Computed values

1. K2NiF4-type Ba2SnO4: HSE06 calculated band gap 4.46 eV
2. N2H2O2 (No. 15): rev-vdW-DF2 volume 9.2 Å³ per atom
3. Nowotny–Juza LiZnAs(110) slab: r2SCAN ionization potential 4.13 eV
4. 3C-AlN: r2SCAN+rVV10 bulk modulus 212 GPa [measured: AlN (wurtzite, P63mc): bulk modulus = 207.9 GPa]
5. Na4OCl2 (No. 139): r2SCAN bulk modulus 31 GPa
6. SrCaMgAs2 (Cmc21), (011) surface: r2SCAN+rVV10 surface energy 0.92 J/m²
7. Fe8Ge (No. 139): r2SCAN density 7.92 g/cm³, energy above competing phases 87 meV/atom, cohesive energy 4.54 eV/atom, states at Fermi level 0.69 per eV per atom
8. Na3Sn (No. 139): r2SCAN net magnetic moment 0.00 μB per atom
9. Ti6AuGa5 (No. 71): r2SCAN volume 15.7 Å³ per atom
10. Ta2V3C4 (C2/m): r2SCAN formation energy -0.59 eV per atom
11. Zr5Ir3 (No. 193): r2SCAN density 11.10 g/cm³, energy above competing phases 10 meV/atom, cohesive energy 7.04 eV/atom, states at Fermi level 0.83 per eV per atom
12. Mn2PdB (No. 63): r2SCAN formation energy -0.25 eV per atom